Crystal & Symmetry & System & Functional & Remark & Result & experiment \\
\hline
hcp Ni & P63/mmc & +2.25% shear strain between [0001] and [1-100] & rev-vdW-DF2 & - & net spin moment 0.61 μ_B/atom & unstrained Ni (fcc, Fm-3m): saturation moment per atom 0.61 μB \\
hexagonal Sr$_2$NiCu & P6$_3$/mmc & - & r2SCAN & - & density of electronic states g(E) within roughly 0.2 eV on either side of the Fermi level 0.753 states/eV per atom; G$_{Hill}$ 10.91 GPa; Hill-averaged Young's modulus 28.74 GPa; elastic constant C$_{11}$ 61.71 GPa; elastic constant C$_{12}$ 24.40 GPa; elastic constant C$_{13}$ 9.58 GPa & - \\
hexagonal NbW$_3$Se$_6$Te$_2$ & P$\bar{6}$m2 & +1.6% uniaxial strain along [1-100], other dimensions held & mBEEF & - & density of electronic states g(E) within roughly 0.4 eV on either side of the Fermi level 0.242 states/eV per atom & - \\
tetragonal Ti$_3$Ru$_4$ & I4/mmm & on the lattice of Ti3Cu4 & PBEsol & - & calculated energy gap 0.00 eV & - \\
PbBi3O7 & C2221 & - & PBEsol & doubtful: the average over energy may be far from the value at the Fermi level itself, and can even change the other way & density of electronic states g(E) within roughly 0.4 eV on either side of the Fermi level 0.304 states/eV per atom & - \\
monoclinic Ca$_2$RhZnO$_6$ & C2/m & at 10 GPa & LDA & - & density of electronic states g(E) within roughly 0.2 eV on either side of the Fermi level 0.700 states/eV per atom; spin polarization near E$_F$ 0.62 %; highest spin magnetic moment among all atomic sites 0.566 Bohr magnetons & - \\
B-tantalum(V) oxide & - & -2% biaxial strain in the (100) plane & HSE06 & - & calculated energy gap 4.60 eV & unstrained Ta2O5 (phase not stated): band gap 4.0 eV \\
tetragonal Nb$_2$Se & P4/nmm & - & GFN1-xTB (tight binding) & doubtful: it relaxed to a cell whose proportions differ from the given one's by over 8%; without LO-TO splitting & highest optical phonon frequency at Γ 195 cm^-1 & - \\
Pb5HgSSe5 & R3 & - & PET-MAD-S 1.6 (machine-learned potential) & - & cell volume per atom 34.5 A^3/atom & - \\
tetragonal Al$_5$N$_4$P & I$\bar{4}$m2 & - & vdW-DF2 & - & cell volume per atom 12.6 A^3/atom & - \\
trigonal RuCoAg$_2$Al$_6$ & P3m1 & -2.4% biaxial strain in the (10-10) plane & LDA & - & calculated energy gap 0.00 eV & - \\
orthorhombic CBrN & Imm2 & - & LDA & without LO-TO splitting & highest optical phonon frequency at Γ 2209 cm^-1 & CBrN (Pmmn): highest zone-centre phonon 2190 cm⁻¹ (polycrystal, 78 K, Raman) \\